{"compound": "3R-S2Ta", "experiment": "S2Ta (Fmm2): volume = 35.06 Å³/atom (diffraction)", "method": "DFT (LDA)", "mean atomic volume [Å³ per atom]": 18.0}
{"compound": "CsLi3S2", "space_group": "P-3m1", "system": "-2% biaxial strain in the (0001) plane", "method": "DFT (r2SCAN)", "remark": "doubtful", "mean atomic volume [Å³ per atom]": 32.3}
{"compound": "orthorhombic magnesium zinc oxide (MgZn2O3)", "space_group": "Cmc21, no. 36", "system": "ordered Cmc21 structure with 44% unlike-atom pairs", "method": "DFT-PBEsol", "mean atomic volume [Å³ per atom]": 11.9}
{"compound": "rhombohedral cadmium zinc tin oxide (CdZnSn2O6)", "space_group": "R3, no. 146", "method": "DFT-PBE", "mean atomic volume [Å³ per atom]": 12.7}
{"compound": "monoclinic GeSi6Sn", "space_group": "Pm, no. 6", "method": "DFT-PBEsol", "mean atomic volume [Å³ per atom]": 21.9}
{"compound": "rhombohedral Fe2Co4TlGa intermetallic", "space_group": "R-3m, no. 166", "method": "DFT-PBE", "mean atomic volume [Å³ per atom]": 12.8}
{"compound": "rhombohedral manganese zirconium oxide (MnZrO3)", "space_group": "R-3, no. 148", "system": "+1.6% uniaxial deformation along [1-100]", "method": "PET-OMat-S (machine-learned potential)", "mean atomic volume [Å³ per atom]": 12.7}
{"compound": "W2C", "space_group": "P-31m", "method": "DFT-PBEsol", "mean atomic volume [Å³ per atom]": 12.4}
{"compound": "hexagonal Y3Co8Sn4 intermetallic", "space_group": "P63mc, no. 186", "method": "DFT-PBE", "mean atomic volume [Å³ per atom]": 17.1}
{"compound": "monoclinic Br3Cl3Ir2", "space_group": "Pm, no. 6", "method": "PBE+D3(BJ)", "mean atomic volume [Å³ per atom]": 26.4}
{"compound": "cubic RuCuAl intermetallic", "space_group": "F-43m, no. 216", "system": "(111) in-plane biaxial strain of -3%", "method": "PET-MAD-S 1.6 (machine-learned potential)", "mean atomic volume [Å³ per atom]": 14.7}
{"compound": "K2CuBiBr6", "space_group": "Fm-3m", "method": "DFT-PBE", "mean atomic volume [Å³ per atom]": 33.7}
{"compound": "trigonal magnesium cadmium zinc selenide (Mg2CdZn3Se6)", "space_group": "P3m1, no. 156", "method": "CHGNet 0.3.0+D3(BJ) (machine-learned potential)", "mean atomic volume [Å³ per atom]": 24.7}
{"compound": "monoclinic magnesium cadmium zinc selenide (MgCd2ZnSe4)", "space_group": "Pm, no. 6", "method": "MACE-MPA-0 (machine-learned potential)", "mean atomic volume [Å³ per atom]": 27.8}
{"compound": "KPb2PCl2", "space_group": "P-6m2", "method": "DFT-PBE", "mean atomic volume [Å³ per atom]": 29.9}
{"compound": "NiAs-type PdSb", "system": "1 GPa", "experiment": "PdSb (P63/mmc) at ambient pressure: volume = 20.10 Å³/atom (diffraction)", "method": "DFT-PBEsol", "mean atomic volume [Å³ per atom]": 20.0}
{"compound": "tetragonal cadmium silicide (Cd7Si)", "space_group": "P4/mmm, no. 123", "method": "PET-MAD-S 1.6 (machine-learned potential)", "mean atomic volume [Å³ per atom]": 20.8}
{"compound": "tetragonal hafnium tin oxide (HfSn3O8)", "space_group": "P-42m, no. 111", "method": "SevenNet-0 (machine-learned potential)", "mean atomic volume [Å³ per atom]": 11.8}
{"compound": "tetragonal GePbSi14", "space_group": "P-42m, no. 111", "method": "DFT (LDA)", "mean atomic volume [Å³ per atom]": 20.8}
{"compound": "monoclinic Ge2O8SiSn", "space_group": "P2/m, no. 10", "system": "(001) in-plane biaxial strain of -1%", "method": "MACE-MPA-0 (machine-learned potential)", "mean atomic volume [Å³ per atom]": 9.9}
{"compound": "trigonal NbWMo intermetallic", "space_group": "P3m1, no. 156", "system": "2 GPa", "method": "DFT (r2SCAN)", "mean atomic volume [Å³ per atom]": 16.3}
{"compound": "Ge7Sn", "space_group": "P3m1", "system": "+3% biaxial strain in the (0001) plane", "method": "DFT-PBE", "mean atomic volume [Å³ per atom]": 26.7}
{"compound": "trigonal cerium yttrium scandium oxide (Ce2YScO6)", "space_group": "P3m1, no. 156", "system": "8 GPa", "method": "CHGNet 0.3.0 (machine-learned potential)", "mean atomic volume [Å³ per atom]": 13.2}
{"compound": "orthorhombic zirconium titanium oxide (ZrTiO4)", "space_group": "Cmmm, no. 65", "system": "+3% uniaxial deformation along [001]", "method": "rigid-ion Morse (force field)", "mean atomic volume [Å³ per atom]": 11.8}
{"compound": "orthorhombic Ni2InAl3 intermetallic", "space_group": "Fmm2, no. 42", "method": "DFT-PBEsol", "mean atomic volume [Å³ per atom]": 14.8}
{"compound": "trigonal indium aluminum nitride (InAlN2)", "space_group": "P3m1, no. 156", "method": "PET-OMat-S (machine-learned potential)", "mean atomic volume [Å³ per atom]": 13.3}
{"compound": "rhombohedral As3B2In3P2", "space_group": "R3m, no. 160", "method": "DFT (r2SCAN)", "mean atomic volume [Å³ per atom]": 21.3}
{"compound": "cubic lithium manganese selenide (LiMn2Se4)", "space_group": "Fd-3m, no. 227", "method": "SevenNet-0 (machine-learned potential)", "mean atomic volume [Å³ per atom]": 21.5}
{"compound": "HfZr3C4", "space_group": "Pm-3m", "method": "PW91", "mean atomic volume [Å³ per atom]": 12.9}
{"compound": "trigonal yttrium bismuth gallium nitride (YBiGaN3)", "space_group": "P3m1, no. 156", "method": "PET-OMAD-S (machine-learned potential)", "mean atomic volume [Å³ per atom]": 13.3}
{"compound": "Sn3SiC4", "space_group": "P-43m", "system": "-0.75% biaxial strain in the (001) plane", "method": "PET-OMAD-S (machine-learned potential)", "mean atomic volume [Å³ per atom]": 14.2}
{"compound": "hexagonal CoAgRu2 intermetallic", "space_group": "P6/mmm, no. 191", "method": "DFT (r2SCAN)", "remark": "doubtful", "mean atomic volume [Å³ per atom]": 17.1}